First-principles data

Calculations on trigonal Pt₃Co₂Ru₂Ge₂Si₂ (P3m1, trigonal) with DFT-PBEsol yield a density of 11.59 g/cm³, a mean distance to the nearest neighbour of 2.437 Å, a lattice constant a of 4.085 Å, a lattice constant c of 10.97 Å, a mean distance from Co to its 11 nearest neighbours of 2.711 Å and a mean distance from Pt to its 11 nearest neighbours of 2.691 Å. Calculations on orthorhombic Sn₂Pb₄Se₄TeS (Amm2, orthorhombic) with DFT-PBE (remark: doubtful: it includes the strain energy of another functional's geometry) yield an energy of mixing from Pb2SnSe2Te and Pb2SnSe2S in the I4mm structure of 8.979 meV/atom. With DFT-PBEsol, we obtain for the (111) surface of L12 Fe3Pt (Pm-3m) (6.5 Å film) a density of states within about 0.2 eV of the Fermi level of 1.316 states/eV per atom, a spin polarisation near the Fermi level of -75.25 % and a largest spin moment on one atom of 2.890 μB. Calculations on orthorhombic PdPtFe₂ (110) (Pmmm, orthorhombic) (thickness t = 6.5 Å) with revPBE yield a work function of 4.72 eV. Calculations on P_C in a sheet of C (site fraction 1/32) with r2SCAN+D3(BJ) yield a calculated widest gap near the Fermi level of 0.566 eV and a calculated gap between filled and empty levels of 0.566 eV. With HSE06@PBE, we obtain for a two-dimensional crystal of hexagonal GaInSe₂ (P6₃mc, hexagonal) (3-layer) a calculated band gap of 1.38 eV. Calculations on cubic Fe (001) (Fm-3m, cubic) (thickness t = 8.5 Å) with DFT-PBEsol (remark: doubtful) yield a work function of 5.01 eV. Experimentally, Fe (Im-3m) has a work function of 4.67 eV ((001) face). With DFT-PBEsol, we obtain for Sb substituting for Se in CdMnSeTe (Cm) (1 in 8) a calculated widest gap near the Fermi level of 0.257 eV and a calculated gap between filled and empty levels of 0.000 eV. With DFT-PBEsol, we obtain for SiC2 (P-3m1) a formation energy of 0.39 eV/atom. With SevenNet-0 (machine-learned potential), we obtain for the (100) surface of Zn2Al5 (C2/m) (9.4 Å film) a surface energy of 0.59 J/m2. With DFT (LDA), we obtain for tetragonal NbB (I4/mmm, tetragonal) a density of states within about 0.4 eV of the Fermi level of 0.216 states/eV per atom. With DFT-PBE, we obtain for hexagonal Ge₃Sn₃N₈ (P-6, hexagonal) a lattice constant a of 8.515 Å and a lattice constant c of 3.280 Å. Calculations on the (001) surface of CrB-type CaSi (Cmcm) (3.9 Å film) with DFT (r2SCAN) yield a calculated band gap of 0.00 eV. With DFT (r2SCAN), we obtain for Sn substituting for Nb in NbVO5 (Cm) (1 in 4) a lattice constant a of 12.47 Å, a lattice constant b of 3.731 Å, a lattice constant c of 3.925 Å, a mean distance from the doped site to its 6 nearest neighbours of 2.038 Å and a change in volume per atom of -0.514 %. Calculations on a thin film exposing the (100) face of Cu₄Co (approx. thickness: 7 Å, orientation: {211} (parent cubic basis)) with DFT-PBEsol yield a density of states within about 0.2 eV of the Fermi level of 0.879 states/eV per atom, a spin polarisation near the Fermi level of -55.62 % and a largest spin moment on one atom of 1.552 μB. With DFT-PBE, we obtain for cubic In₃Al (Pm-3m, cubic) a density of states within about 0.4 eV of the Fermi level of 0.488 states/eV per atom.